{"formula": "TiPdSi4", "sg": "F222", "case": "at 20 GPa", "xc": "rev-vdW-DF2", "volume per atom [A^3/atom]": 12.9}
{"formula": "Tl2Ga2SeTe3", "sg": "Fmm2", "case": "-1% biaxial strain in the (100) plane", "xc": "DFT (LDA)", "volume per atom [A^3/atom]": 27.6}
{"formula": "GaAs", "case": "+2.25% shear strain between [110] and [001]", "xc": "DFT-PBEsol", "mean distance to the closest neighbouring atom [angstrom]": 2.453, "min. As–1NN distance [angstrom]": 2.453, "maximum distance from As to its first-shell neighbors [angstrom]": 2.476}
{"formula": "TiTa", "sg": "Cmmm", "xc": "EAM (force field)", "remark": "without LO-TO splitting", "highest optical phonon frequency at Γ [cm^-1]": 243}
{"formula": "Ni4SiGe3", "sg": "No. 6", "case": "at 3 GPa", "xc": "DFT-PBE", "density of states N(E) averaged over approximately E_F ± 0.2 eV [states/eV per atom]": 0.309}
{"formula": "PtIrMn6", "sg": "No. 187", "case": "+1.5% biaxial strain in the (0001) plane", "xc": "PET-OMat-S (machine-learned potential)", "volume per atom [A^3/atom]": 12.0}
{"formula": "BaO", "sg": "No. 194", "xc": "DFT-PBE", "energy relative to the rock-salt phase [meV/atom]": 7.09}
{"formula": "hexagonal delafossite CuScO2", "case": "+2.4% biaxial strain in the (10-10) plane", "xc": "DFT-PBE", "volume per atom [A^3/atom]": 13.4, "measured": "unstrained CuScO2 (P63/mmc): volume 12.77 Å³/atom (100 K, diffraction)"}
{"formula": "rock-salt TiN", "sg": "Fm-3m", "xc": "DFT-PBEsol", "transverse acoustic velocity v_T in polycrystalline form [km/s]": 6.009, "θ_D from the mean sound velocity [K]": 942.0, "measured": "transverse speed of sound 5.72 km/s (Brillouin scattering), Debye temperature 636 K (B1, calorimetric, computed per mole of metal atoms, not per mole of all atoms, low-temperature specific heat)"}
{"formula": "AlBN2", "sg": "Cm", "xc": "rVV10", "calculated band gap [eV]": 0.91}
{"formula": "Sn3ZrS4Se4", "sg": "No. 156", "xc": "optB86b-vdW", "remark": "doubtful: it includes the strain energy of another functional's geometry", "E_f [eV atom⁻¹]": -0.71}
{"formula": "In2AuCu2", "sg": "No. 156", "case": "-1% biaxial strain in the (10-10) plane", "xc": "DFT-PBEsol", "c-axis length [angstrom]": 5.228, "density [g/cc]": 10.59, "mean distance to the closest neighbouring atom [angstrom]": 2.574, "min. In–1NN distance [angstrom]": 2.536, "maximum distance from In to its first-shell neighbors [angstrom]": 2.995, "lattice strain Δd/d_0 of the (10-10) planes [%]": 1.229}